Simulation summary

wurtz-kesterite Li2ZnSnSe4, on the r2SCAN structure by G0W0@r2SCAN -> calculated band gap Eg 3.15 eV [experiment: band gap 2.0 eV (powder, diffuse reflectance)]